DFT results

Task: estimate the HSE06 hybrid DFT result for Pt4CoNi in P4/nmm.
Answer: volume 14.3 Å³/atom

Task: estimate the r2SCAN+D3(BJ) result for SiH2F2 in C2/c.
Answer: formation energy -1.66 eV/atom

Task: estimate the r2SCAN meta-GGA result for TiNb2Ga3 in Cmmm.
Answer: volume 16.0 Å³/atom

Task: estimate the vdW-DF-cx result for FePt2Pd in Pmmm (on the lattice of FePt2Ni).
Answer: theoretical band gap 0.00 eV

Task: estimate the MACE-MPA-0 (machine-learned potential) result for L10 PdAu.
Answer: volume 16.8 Å³/atom

Q: What does SCAN give for B5SbAs4 in R3m?
A: The electron effective mass is 0.29 m_e.

Q: What does PBEsol+SOC give for Fe3Ge in Fm-3m (spins ferromagnetic)?
A: The magnetic moment is 1.29 μB/atom.
In experiments on Fe3Ge (Fm-3m), the saturation moment per atom is 1.323 μB (saturation magnetisation).

Q: What does SevenNet-0 (machine-learned potential) give for ScRhCoSi2 in C2?
A: The volume is 14.8 Å³/atom.

Task: estimate the r2SCAN meta-GGA result for VAl4 in I4/m.
Answer: density of states within about 0.2 eV of the Fermi level 0.510 states/eV per atom

Q: What does EAM (force field) give for Pd4Cu5 in I4/mmm?
A: The shear modulus (Hill average) is 36.40 GPa, the Young's modulus (Hill average) is 100.8 GPa, the elastic constant C11 is 211.9 GPa, the elastic constant C12 is 91.20 GPa, the elastic constant C13 is 134.5 GPa and the elastic constant C33 is 163.4 GPa.

Q: What does PBEsol+DMFT give for Co3PO8 in R-3m (at p = 20 GPa)?
A: The largest lasting moment of a d shell in the paramagnet is 0.598 μB, the largest instantaneous moment of a d shell is 1.394 μB and the mass enhancement of the quasiparticles is 2.099.

Task: estimate the r2SCAN+rVV10 result for Ge3Bi2Te6 in R3m (at p = 4 GPa).
Answer: density of states within about 0.4 eV of the Fermi level 0.253 states/eV per atom

Task: estimate the PET-OMat-S (machine-learned potential) result for Fe3In4 in C2/m (at 8 GPa).
Answer: volume 17.6 Å³/atom

Q: What does WC+U give for Ag2MnSeO6 in R3 (two-up, one-down spin sequence)?
A: The magnetic moment is 0.10 μB/atom.

Task: estimate the r2SCAN meta-GGA result for Ta2Nb2VN5 in P-6m2 (biaxially strained by -3% in the (0001) plane).
Answer: strain normal to the (0001) plane 1.106 %

Q: What does DFT (PBEsol) give for Sc2BiSbO8 in Cmmm?
A: The lowest optical phonon at the zone centre (negative if imaginary) is 103.4 cm⁻¹.